Within TPSS, MgZn3S4 (Cm) is found to have a computed smallest valence-to-conduction band gap at the same k-point of 2.475 eV. In the lab, Zn0.75Mg0.25S (alloy, P63mc) shows a band gap of 3.95 eV (film, 300 K, optical transmission).
Within MACE-MPA-0 (machine-learned potential), LiLaCdP2 (Pmmm) is found to have a V/N of 20.3 A^3/atom.
Within r2SCAN, Al6N5P (P3m1) (remark: doubtful: it includes the strain energy of another functional's geometry) is found to have a formation energy of -1.34 eV atom⁻¹.
1T-hafnium diselenide (P-3m1) was studied in PET-OMat-S+D3(BJ) (machine-learned potential), where its elastic stiffness c44 equals 16.83 GPa and its VRH Poisson's ratio equals 0.209.
InGa5As6 (P3m1) (under uniaxial strain of -3% in the [0001] direction, other dimensions fixed) was studied in GFN1-xTB (tight binding), where its energy relative to the unstrained structure equals 8.437 meV atom⁻¹ and its σ_uniaxial (tensile > 0) equals -3.655 GPa.
Within PET-OMAD-S (machine-learned potential), Zn3STe2 (P-3m1) is found to have a formation energy of -0.25 eV atom⁻¹.
A two-dimensional crystal of SnGeO4 (uniaxial strain of +0.8% parallel to the shortest primitive vector) was studied in rigid-ion Morse (force field) (remark: without LO-TO splitting), where its ω_max(Γ) equals 791 1/cm.
Na4B2O5 (C2/c) (+2% biaxial strain parallel to (100), zero out-of-plane strain) was studied in PBE, where its wavenumber of the lowest-lying optical phonon at the Brillouin zone centre (negative if imaginary) equals 73.45 1/cm, its average high-frequency dielectric constant equals 2.422 and its n∞ (orientational average) equals 1.556.